First-principles data

compound  symmetry  system  functional  remark  result  experiment
PtNiGeSi(100)  Pmn2_1  d_slab = 5.3 Å  DFT-r2SCAN  -  density of states within about 0.2 eV of the Fermi level 0.476 states/eV per atom  -
Sc2LuN3(10-10)  P-3m1  d_slab = 11.2 Å  MACE-MPA-0 (machine-learned potential)  -  surface energy 2.60 J/m2  -
ordered TiSi0.875Ge0.125  C2/m  Ga-for-Si substitution (site 2 of 5), substituted fraction x = 1/14  DFT-PBEsol  -  substitution energy 0.24 eV  -
RbTiPBr2  P-6m2  (11-20) surface, 4.2 Å film  DFT-PBEsol  -  surface energy 0.21 J/m2  -
B-type scandium oxide  -  -  SevenNet-0 (machine-learned potential)  -  volume 11.3 Å³/atom  Sc2O3 (Ia-3): volume = 11.92 Å³/atom (diffraction)
tantalum carbide (TaC)  P6_3mc  neutral C monovacancy (site 3 of 3), supercell size: 36 atoms  DFT-PBE  -  mean outward shift of the defect site's first shell of neighbours -0.206 Å; largest shift of a host atom 0.208 Å  -
half-Heusler ScNiSb  F-43m  (110) surface, 14.9 Å film  DFT (LDA)  doubtful: it includes the strain energy of another functional's geometry  surface energy 1.82 J/m2  -
Al2Ga3In3N8  Cm  Hg-for-Al substitution (site 1 of 2), substituted fraction x = 1/4  DFT-r2SCAN  -  calculated widest gap near the Fermi level 0.531 eV; calculated gap between filled and empty levels 0.000 eV  -